Na8Fe2O7 (P21/c): theory against experiment

Volume. Calculations give 13.33 Å³/atom with r2SCAN+U. In the lab it is 13.60 Å³/atom (diffraction).